Formula, Symmetry, Case, Theory, Remark, Volume per atom [Å³/atom], observed
HfVS4, P-6m2, +0.8% equibiaxial strain in (0001), PBE+D3(BJ), -, 19.2, -
Na2YTe2F, Cmmm, -, PW91, -, 28.8, -
rutile-type ZrO2, -, -1.5% equibiaxial strain in (001), PBE, -, 12.7, unstrained ZrO2 (P21/c): volume = 11.70 Å³/atom (diffraction)
rock-salt VC, -, under 5 GPa pressure, PET-MAD-S 1.6 (machine-learned potential), -, 8.7, VC (Fm-3m) at ambient pressure: volume = 9.14 Å³/atom (diffraction)
BaSrZr2O6, Amm2, +1.5% uniaxial strain along [010], rigid-ion Morse (force field), doubtful, 14.7, -
C5Si7, P3m1, -, PET-OMAD-S (machine-learned potential), -, 11.6, -
L10 NiFe, P4/mmm, -1.5% biaxial strain in the (001) plane, PBEsol, -, 10.7, unstrained NiFe (P4/mmm): volume = 11.49 Å³/atom (diffraction)
YN, P-6m2, -, PET-OMAD-S (machine-learned potential), -, 14.4, YN (Fm-3m): volume = 14.65 Å³/atom (diffraction)
ordered Sn0.4Si0.6, R-3m, -, LDA, -, 24.4, -
Sn2HfGeN4, Cm, +2.25% axial strain in the [100] direction, PBE, -, 16.0, -
delafossite AuAlO2, R-3m, initial space group C2/m, MACE-MPA-0 (machine-learned potential), -, 11.5, -
CrZrN2Cl, F222, -, PBEsol, -, 14.9, -
CsKO, F-43m, +1.6% equibiaxial strain in (111), LDA, -, 24.0, -
wurtzite AlP, P6_3mc, -, GFN1-xTB (tight binding), -, 21.5, -
ZrMoC2, P4/mmm, +0.75% axial strain in the [001] direction, PBEsol, -, 11.4, -
orthorhombic TiNiSi, -, -, PET-MAD-S 1.6 (machine-learned potential), -, 13.0, volume = 13.19 Å³/atom (diffraction)
RbAuSe, Cmcm, +2.4% equibiaxial strain in (100), PET-OMat-S (machine-learned potential), doubtful: it relaxed to a cell whose proportions differ from the given one's by over 8%, 37.5, unstrained RbAuSe (Cmcm): volume = 31.76 Å³/atom (diffraction)
ordered CsI0.75Br0.25, Im-3m, -, PBE, -, 49.0, -
Hf2Nb3CN4, Cm, -, PBEsol, -, 11.0, -
L12 Pd3Fe, -, -, PBEsol, -, 14.0, -
RhCo, R-3m, under 1.5 GPa pressure, LDA, doubtful, 11.7, -
ordered InP0.5As0.5, P-4m2, -, GFN1-xTB (tight binding), -, 27.2, -
TaSbBr, R3m, under 1 GPa pressure, rev-vdW-DF2, -, 23.1, -
HgCdSeTe, Pm, -, r2SCAN, -, 32.3, -